DFT results

DFT-PBEsol gives FePt (iron platinum) (Pm3̄m, #221) (remark: not the ground state) a net magnetic moment μ of 1.70 μB per atom. Measurements on FePt (L1_0, P4/mmm) find a saturation moment per atom of 1.7 μB (approximate value, magnetometry). DFT-PBEsol predicts that CrNiTe₂ (R3m, #160) has a net magnetic moment μ of 0.70 μB per atom. r2SCAN+rVV10 gives Rh₂CoPtAl₄ (Cmmm, #65) a net magnetic moment μ of 0.16 μB per atom. DFT-r2SCAN gives BaMnPbBi (Imm2, #44) a net magnetic moment μ of 0.02 μB per atom. PBE+U gives Pb₂NiZn₇O₁₀ (P3m1, #156) a net magnetic moment μ of 0.10 μB per atom. DFT-PBEsol predicts that MnFeNi₂ (Cmmm, #65) (-1.2% biaxial strain in the (100) plane) has a net magnetic moment μ of 0.00 μB per atom. r2SCAN+rVV10 predicts that VWS₄ (P6̄m2, #187) has a net magnetic moment μ of 0.16 μB per atom. r2SCAN+rVV10 predicts that NdVO₃ (Pm3̄m, #221) (at 1.5 GPa) has a net magnetic moment μ of 1.00 μB per atom. DFT-PBE gives MnCoNi6 (Pmm2) (+2% uniaxial strain along [010]) a net magnetic moment μ of 1.06 μB per atom. DFT-PBEsol gives HgMn₃Te₄ (P3̄m1, #164) a net magnetic moment μ of 1.31 μB per atom. DFT (LDA) gives Fe₃CoPt₃Ni₅ (Pmmm, #47) a net magnetic moment μ of 1.22 μB per atom. DFT (LDA) gives NbVSe₄ (Cmmm, #65) (remark: not the ground state) a net magnetic moment μ of 0.20 μB per atom. DFT-PBE gives Sr₂Cu₃O₄I₂ (I4/mmm, #139) (remark: doubtful) a net magnetic moment μ of 0.00 μB per atom. DFT-r2SCAN predicts that FeCo₃ (P4/mmm, #123) has a net magnetic moment μ of 2.02 μB per atom. PBE+U predicts that Ba₃V₂Si₄O₁₄ (C2, #5) has a net magnetic moment μ of 0.17 μB per atom. DFT-PBE gives BaCoSO (Cmcm, #63) (-1% biaxial strain in the (100) plane) a net magnetic moment μ of 0.75 μB per atom. DFT-r2SCAN gives L11 NiCu (-1.2% biaxial strain in the (0001) plane) (remark: doubtful) a net magnetic moment μ of 0.14 μB per atom. DFT-PBE predicts that olivine lithium ferrophosphate (+1.6% biaxial strain in the (100) plane) (remark: not the ground state) has a net magnetic moment μ of 0.57 μB per atom. Experiment gives unstrained LiFePO4 (orthorhombic olivine, Pnma) a saturation moment per atom of 0.6286 μB (single crystal, in a saturating field, 5 K, pulsed-field magnetization). DFT-PBE gives CdMnSeTe (R3m) (remark: not the ground state) a net magnetic moment μ of 1.25 μB per atom. DFT-r2SCAN predicts that V₃Fe₈CdO₁₆ (Pmm2, #25) has a net magnetic moment μ of 0.10 μB per atom. DFT-PBE predicts that Mg3MnTe4 (P-4m2) has a net magnetic moment μ of 0.00 μB per atom. DFT (LDA) gives tetragonal PbVO₃ (spins alternating (100) planes) a net magnetic moment μ of 0.00 μB per atom. RPBE predicts that MnFeCo (Fmm2) has a net magnetic moment μ of 0.00 μB per atom. DFT-PBE gives Ru₂Ni₂Cd₃B₂ (P4/mmm, #123) a net magnetic moment μ of 0.00 μB per atom.